Computed values

formula & space group & system & functional & remark & result & measured \\
\hline
4H-SiC & - & N substitutional on C (NC) (site 2 of 2), doped with 25% nitrogen & r2SCAN & - & lattice constant a 3.077 Å; lattice constant c 9.918 Å; mean distance from the doped site to its 4 nearest neighbours 1.868 Å; change in volume per atom -1.610 % & - \\
orthorhombic In₃P₂As & Imm2 & - & PET-OMAD-S (machine-learned potential) & - & shear modulus (Hill average) 29.39 GPa; Young's modulus (Hill average) 75.97 GPa; Poisson's ratio (Hill average) 0.292; Vickers hardness (empirical estimate) 4.437 GPa; longitudinal speed of sound in a polycrystal 4.448 km/s; transverse speed of sound in a polycrystal 2.409 km/s & - \\
Ti4Pt3NiSi8 & Pm & neutral Si vacancy (next to 4 Pt and 2 Ti), 32-atom cell, from the pure elements & PBEsol & doubtful: it includes the strain energy of another functional's geometry & formation energy 1.87 eV & - \\
In2Al3GaSb2As4 & C2 & - & PBEsol & - & electron effective mass 0.04 electron masses & - \\
monoclinic Ge₂Si₇C₃ & Cm & neutral C-site vacancy (VC) (site 2 of 3), 36-site supercell, all Δμ = 0 relative to the elemental phases & LDA & doubtful: it includes the strain energy of another functional's geometry & formation energy 0.22 eV & - \\
tetragonal SrC₂ & I4/mmm & La substitutional on Sr (LaSr), 1 in every 8 substituted & r2SCAN & - & lattice constant a 4.071 Å; lattice constant c 6.758 Å; mean distance from the doped site to its 10 nearest neighbours 2.853 Å; change in volume per atom -2.140 % & - \\
wurtzite GaP & - & neutral P on the Ga site (PGa), P-rich chemical potentials, 36 atoms per supercell, biaxial ε∥ = -1.5% in (0001) & PET-OMat-S+D3(BJ) (machine-learned potential) & - & formation energy 1.71 eV & - \\
Bi₃SbTeSe₅ & - & free-standing 2D crystal & SevenNet-l3i5 (machine-learned potential) & - & formation energy -0.32 eV per atom & - \\
hexagonal WMoSe₂Te₂ & P6̄m2 & neutral Te-site vacancy (VTe), 24-atom simulation cell & PBE & - & calculated widest gap near the Fermi level 0.220 eV; calculated gap between filled and empty levels 0.220 eV & - \\
cubic YB₆ & Pm3̄m & neutral C interstitial defect (Cᵢ), 28-atom simulation cell & PBEsol & - & density of states within about 0.4 eV of the Fermi level 0.116 states/eV per atom & - \\
tetragonal SnO₂ & P4₂/nmc & (100)-oriented surface, 14.4-Å-thick slab & PBE & - & electron affinity 6.27 eV & SnO2 (P42/mnm): electron affinity 4.9 eV \\
Al₂O₃ & - & (0001) thin film, ~9 Å thick, outermost Al replaced by Ga & PBE & - & electron affinity 2.33 eV & - \\
rhombohedral Rh₂S₃ & R3̄c & - & PBE & - & volume 16.5 Å³ per atom & Rh2S3 (Pbcn): volume 15.54 Å³/atom (diffraction) \\
rhombohedral Li₅Sn₂ & R3̄m & neutral Li-site vacancy (VLi) (next to 4 Li and 4 Sn), Sn-rich case, periodic cell with 28 atoms & r2SCAN+rVV10 & doubtful: it includes the strain energy of another functional's geometry & formation energy 0.28 eV & - \\
Ti5Nb & Cm & (010) surface, 7.1 Å film & PBE & - & mean distance to the nearest neighbour 2.741 Å; distance between the film's outermost nuclei 5.569 Å; shortest distance between two atoms 2.522 Å & - \\
tetragonal NaLaO₂ & I4₁/amd & - & RPBE & - & shear modulus (Hill average) 33.71 GPa; Young's modulus (Hill average) 88.37 GPa; elastic constant C11 135.3 GPa; elastic constant C12 82.23 GPa; elastic constant C13 57.68 GPa; elastic constant C33 79.44 GPa & - \\
monoclinic ordered Si₀.₅Ge₀.₂₅Sn₀.₂₅ & Cm & (010)-oriented surface, 5.1-Å-thick slab & PET-OMat-S (machine-learned potential) & - & surface energy 0.30 J/m² & - \\
zinc-blende SiGe & F-43m & - & r2SCAN+rVV10 & doubtful: it includes the strain energy of another functional's geometry & energy of mixing from Si and Ge in the Fd-3m structure 14.13 meV/atom & - \\
trigonal CGeSi₆ & P3m1 & (112̄0)-oriented surface, 9.2-Å-thick slab & PBE & - & ionization energy 4.93 eV & - \\
polar orthorhombic ZrO₂ & - & (100)-oriented surface, 10.6-Å-thick slab & PBE0@PBE & - & calculated band gap 6.38 eV & ZrO2 (phase not stated): band gap 5.8 eV (gate oxide) \\
rhombohedral Mg₂TiGeO₆ & R3 & Ga substitutional on Ge (GaGe), 1 in every 4 substituted & vdW-DF & - & net spin moment of the cell 0.995 μB; largest spin moment on one atom 0.105 μB & - \\
Al4Ga8C3 & C2 & - & PBE & - & volume 19.7 Å³ per atom & - \\
monoclinic ordered Ge₀.₅Si₂.₅N₄ & Pm & neutral Si-site vacancy (VSi) (site 5 of 5), 28-atom simulation cell & PBEsol & - & calculated widest gap near the Fermi level 3.624 eV; calculated gap between filled and empty levels 0.000 eV & - \\
tetragonal ordered Mg₀.₅Cd₀.₅O & P4/mmm & - & PBEsol & - & volume 11.6 Å³ per atom & - \\
orthorhombic WMo₂Si₆ & C222 & - & PET-OMat-S (machine-learned potential) & - & bulk modulus 203 GPa & - \\
Mo3CrCN3 & P3m1 & - & LDA & - & density of states within about 0.4 eV of the Fermi level 0.483 states/eV per atom & - \\
Tl2FeGeTe4 & I-42m & (100) surface, 4.1 Å film & SevenNet-l3i5 (machine-learned potential) & - & surface energy 0.10 J/m² & - \\
cubic HAlO₂ & Pa3̄ & (001)-oriented surface, 7.1-Å-thick slab & PBE & doubtful: it includes the strain energy of another functional's geometry & surface energy 0.72 J/m² & HAlO2 (boehmite, Cmcm): mean surface energy 0.5 J/m² (surface enthalpy) \\
rhombohedral LiSbSn₂O₆ & R3 & - & WC & doubtful: it includes the strain energy of another functional's geometry & formation energy -1.54 eV per atom & - \\
SnSiO4 & Pmn21 & (100) surface, 4.4 Å film & PBE & - & electron affinity 6.94 eV & - \\
InGa2Al3P6 & Cm & - & revPBE & doubtful: it includes the strain energy of another functional's geometry & formation energy -0.49 eV per atom & - \\
monoclinic KLaC₄ & C2 & neutral C-site vacancy (VC) (5-fold site), 24-atom simulation cell & PBEsol & - & mean outward shift of the defect site's first shell of neighbours -0.303 Å; largest shift of a host atom 0.558 Å & - \\